DFT results

rMS-RPBEl run on CdIn₂SiO₆ (R3, rhombohedral), ε_[0001] = +1.5%, uniaxial (remark: doubtful) finished: directionally averaged hole effective mass (harmonic mean) = 2.435 m_0
PET-OMAD-S (machine-learned potential) run on ReB₂ (P6₃/mmc, hexagonal) finished: C44 = 75.75 GPa, Poisson's ratio ν_H in the Hill approximation = 0.316, longitudinal sound speed in the polycrystalline material = 6.207 km s⁻¹, transverse elastic wave velocity in the polycrystal = 3.220 km s⁻¹, Debye characteristic temperature from elastic data = 518.8 K; vs observed: ReB2 (hexagonal ReB2 type, P63/mmc): Poisson's ratio = 0.21 (295 K, resonant ultrasound spectroscopy), Debye temperature = 731 K (295 K, from elastic constants, resonant ultrasound spectroscopy)
r2SCAN+rVV10 run on Sc₂CuInO₅ (P3m1, trigonal) finished: computed bandgap = 0.00 eV
MACE-MPA-0 (machine-learned potential) run on IrPtCu3Al5 (P4mm) finished: lowest optical-branch frequency at the BZ center (negative for an imaginary mode) = 53.98 cm-1
HSE06 run on Ca4Hf3O10 (I4/mmm) finished: V/N = 13.7 Å³ per atom
optPBE-vdW run on PbCu₃O₄ (Pc, monoclinic) (remark: doubtful: it includes the strain energy of another functional's geometry) finished: enthalpy of formation = -0.66 eV atom⁻¹
PBEsol run on ZrPdSi (Pnma), +1.5% biaxial strain in the (001) plane finished: V/N = 16.4 Å³ per atom
PBEsol run on Mn4Co2PdNi (Amm2) finished: DOS within ~0.2 eV of E_F = 0.558 states/eV per atom, spin polarization ratio near the Fermi energy = 56.92 %, maximum spin magnetic moment on a single atom = 3.371 Bohr magnetons
r2SCAN run on Fe₂PtPdNi₂ (P4/mmm, tetragonal) finished: C13 = 173.4 GPa, C33 = 257.0 GPa, C44 = 98.31 GPa, maximum spin magnetic moment on a single atom = 3.187 Bohr magnetons, Poisson's ratio ν_H in the Hill approximation = 0.344, longitudinal sound speed in the polycrystalline material = 5.047 km s⁻¹
rVV10 run on C4H11NO2 (P21/c), at 3 GPa finished: CBM effective mass = 1.20 m_0
LDA run on TiNi₂Al (Fm3̄m, cubic), -1.6% (001) biaxial strain finished: V/N = 11.9 Å³ per atom
r2SCAN run on MoRuCo (P63/mmc), +0.75% uniaxial strain along [1-100] finished: DOS within ~0.2 eV of E_F = 0.596 states/eV per atom, total energy per atom referenced to zero strain = 0.852 meV atom⁻¹, uniaxial stress (tension positive) = 3.034 GPa